Computed values

According to r²SCAN, MgHg2Zn3Te6 in P3m1 (-3.6% strain along [0001], no Poisson relaxation) has a minimum optical phonon frequency ω_min at the Γ point (imaginary modes negative) of 14.29 cm-1.
According to HSE06, ZrPd in P4/nmm has a V/N of 18.7 Å^3/atom.
At the rVV10 level, VHf2S3Se3 in P3m1 (on the lattice of VPt2S3Se3) shows an avg. NN distance rNN of 2.543 Å and an average nearest-neighbor distance at the 6-coordinate Hf site of 2.565 Å.
According to PBEsol, PdCu in P-6m2 has a V/N of 13.1 Å^3/atom. In experiments on PdCu (Pm-3m), the volume is 13.34 Å³/atom (diffraction).
According to PBEsol, Hg3Al3S3I2Br in P31m (remark: doubtful) has an average high-frequency dielectric constant of 6.042 and a polarization-averaged long-wavelength refractive index of 2.458.
According to OFR2, LaZn2Ge2 in C2/m (remark: doubtful: it includes the strain energy of another functional's geometry) has a formation enthalpy of -0.50 eV/atom.
According to rSCAN, TiW2N3 in Cm has a DOS near EF (about ±0.2 eV) of 0.314 states/eV per atom.
At the PBEsol level, Ba2In2O5 in I-42m shows a V/N of 17.1 Å^3/atom. In experiments on Ba2In2O5 (Ima2), the volume is 16.97 Å³/atom (diffraction).
At the r²SCAN level, K2Ba2AsP in P-4m2 shows a formation enthalpy of -0.93 eV/atom.
At the PBEsol level, Cs2KMoBrF5 in I4mm (+1.5% biaxial strain parallel to (001)) shows a minimum optical phonon frequency ω_min at the Γ point (imaginary modes negative) of 48.86 cm-1.
According to r²SCAN, C15 TaV2 (-1% uniaxial strain parallel to [110]) has a DOS near EF (about ±0.2 eV) of 1.539 states/eV per atom, an E_strain of 0.178 meV atom⁻¹ and a σ (uniaxial, tension positive) of -0.761 GPa.
According to rMS-RPBEl, Li2ScBiTe4 in P2/m has a harmonic mean of the directional hole effective masses of 0.259 m₀.